monoclinic Sn8Pd5Au3 (No. 6) / DFT-PBEsol / density of states N(E) averaged over approximately E_F ± 0.4 eV 0.386 states/eV per atom
orthorhombic Sn2Au2CuAg (No. 63), (001) in-plane biaxial strain of -1.2% / DFT-PBE / density of states N(E) averaged over approximately E_F ± 0.4 eV 0.327 states/eV per atom / ⟨σ_∥⟩ (tension positive) -1.697 GPa
T2-V5B2Si, biaxially strained by +1.6% in the (100) plane, cell otherwise fixed / DFT (LDA) / density of states N(E) averaged over approximately E_F ± 0.4 eV 0.508 states/eV per atom
HfVSe4 (P-3m1), -2% biaxial strain in the (0001) plane / DFT-PBE / density of states N(E) averaged over approximately E_F ± 0.4 eV 0.439 states/eV per atom / spin polarization around the Fermi energy 53.01 % / largest local spin magnetic moment μ_spin 1.469 μ_B
trigonal NbZrHfN3 (No. 156), (10-10) in-plane biaxial strain of +1.2% / DFT-PBE / density of states N(E) averaged over approximately E_F ± 0.4 eV 0.392 states/eV per atom / strain energy 4.540 meV atom⁻¹ / ⟨σ_∥⟩ (tension positive) 5.245 GPa
tetragonal Ni2Au (No. 139), ferromagnetic (100) sheets with alternating magnetization / DFT-PBEsol (remark: doubtful) / density of states N(E) averaged over approximately E_F ± 0.4 eV 1.465 states/eV per atom
MoAl12 (Im-3), -2% uniaxial strain along [111] / DFT-PBEsol / density of states N(E) averaged over approximately E_F ± 0.4 eV 0.317 states/eV per atom / strain energy 2.705 meV atom⁻¹ / applied uniaxial stress (σ > 0 for tension) -2.600 GPa
monoclinic TaZr2HfSe8 (No. 10) / PBE+D3(BJ) / density of states N(E) averaged over approximately E_F ± 0.4 eV 0.283 states/eV per atom
trigonal Mo3W2TaC6 (No. 156), (0001) in-plane biaxial strain of +1.5% / DFT (r2SCAN) / density of states N(E) averaged over approximately E_F ± 0.4 eV 0.279 states/eV per atom / strain energy 11.71 meV atom⁻¹ / ⟨σ_∥⟩ (tension positive) 11.40 GPa
monoclinic InAgPBr (No. 10), 6 GPa / DFT (r2SCAN) / density of states N(E) averaged over approximately E_F ± 0.4 eV 0.223 states/eV per atom
orthorhombic ZnCa2Ge (No. 69) / DFT-PBE / density of states N(E) averaged over approximately E_F ± 0.4 eV 0.445 states/eV per atom
hexagonal Zn10CdCa (No. 191) / DFT (LDA) (remark: doubtful) / density of states N(E) averaged over approximately E_F ± 0.4 eV 0.343 states/eV per atom
rhombohedral NiAuS2 (No. 166) / DFT (LDA) / density of states N(E) averaged over approximately E_F ± 0.4 eV 0.546 states/eV per atom
monoclinic W2GeSi3 (No. 12), +1.5% [100] uniaxial strain / LDA (VWN) / density of states N(E) averaged over approximately E_F ± 0.4 eV 0.180 states/eV per atom
hP12-WB2 (P63/mmc), -0.8% biaxial strain in the (10-10) plane / SCAN / density of states N(E) averaged over approximately E_F ± 0.4 eV 0.248 states/eV per atom
Sc5FeSb3 (P63/mcm) / DFT (LDA) / density of states N(E) averaged over approximately E_F ± 0.4 eV 0.955 states/eV per atom / spin polarization around the Fermi energy -9.67 % / largest local spin magnetic moment μ_spin 1.246 μ_B
orthorhombic Si8CGe7 (No. 38), +2% [100] uniaxial strain / TPSS / density of states N(E) averaged over approximately E_F ± 0.4 eV 0.068 states/eV per atom
SiC (Pmm2), +3% biaxial strain in the (100) plane / DFT-PBE / density of states N(E) averaged over approximately E_F ± 0.4 eV 0.144 states/eV per atom
monoclinic Zr4GeSi7 (No. 5), at the lattice parameters of Ti4GeSi7 / revTPSS / density of states N(E) averaged over approximately E_F ± 0.4 eV 0.301 states/eV per atom
orthorhombic Co3MoSi8 (No. 65) / DFT (LDA) / density of states N(E) averaged over approximately E_F ± 0.4 eV 0.454 states/eV per atom
tetragonal As2Sr2CaCu2O8 (No. 139) / DFT (LDA) / density of states N(E) averaged over approximately E_F ± 0.4 eV 0.179 states/eV per atom
cubic In2CuO4 (No. 227) / DFT-PBEsol / density of states N(E) averaged over approximately E_F ± 0.4 eV 0.488 states/eV per atom / spin polarization around the Fermi energy -74.09 % / largest local spin magnetic moment μ_spin 0.594 μ_B
monoclinic W3TaS8 (No. 8) / PBE+D3(BJ) (remark: doubtful) / density of states N(E) averaged over approximately E_F ± 0.4 eV 0.229 states/eV per atom
monoclinic Ti3WS3Se5 (No. 6) / PBE+D3(BJ) / density of states N(E) averaged over approximately E_F ± 0.4 eV 0.517 states/eV per atom
monoclinic Nb3Hf3C2N4 (No. 12), C2/m ordered phase, 33% dissimilar pairs / DFT (r2SCAN) / density of states N(E) averaged over approximately E_F ± 0.4 eV 0.336 states/eV per atom / total energy minus that of the C2/m configuration in which 50% of pairs are unlike 4.100 meV atom⁻¹
MgCo6Ge6 (P6/mmm), +1% biaxial strain in the (10-10) plane / PBE+rVV10L / density of states N(E) averaged over approximately E_F ± 0.4 eV 0.636 states/eV per atom
TaNb5C6 (P-6), -2% biaxial strain in the (0001) plane / DFT-PBEsol (remark: doubtful: the cells may differ in a second way, such as a distortion that only some of them made, so their differences needn't come from the stated change) / density of states N(E) averaged over approximately E_F ± 0.4 eV 0.522 states/eV per atom / strain energy 10.42 meV atom⁻¹ / ⟨σ_∥⟩ (tension positive) -7.047 GPa
orthorhombic WHfO4 (No. 31), biaxially strained by +2.4% in the (001) plane, cell otherwise fixed / DFT (LDA) / density of states N(E) averaged over approximately E_F ± 0.4 eV 0.411 states/eV per atom
hexagonal PtCo (No. 194), FM state / WC / density of states N(E) averaged over approximately E_F ± 0.4 eV 1.106 states/eV per atom / spin polarization around the Fermi energy -61.33 % / largest local spin magnetic moment μ_spin 1.906 μ_B [experiment: PtCo (P4/mmm): ordered moment = 1.7 μB (for Co, on a powder)]
monoclinic Sn3ZrS6Te2 (No. 8) / DFT (r2SCAN) / density of states N(E) averaged over approximately E_F ± 0.4 eV 0.178 states/eV per atom
trigonal ReVS4 (No. 164), 0.5 GPa / vdW-DF-cx / density of states N(E) averaged over approximately E_F ± 0.4 eV 0.736 states/eV per atom / spin polarization around the Fermi energy -3.92 % / largest local spin magnetic moment μ_spin 0.424 μ_B
trigonal Mo5HfCN5 (No. 156), (0001) in-plane biaxial strain of -2.25% / PW91 / density of states N(E) averaged over approximately E_F ± 0.4 eV 0.402 states/eV per atom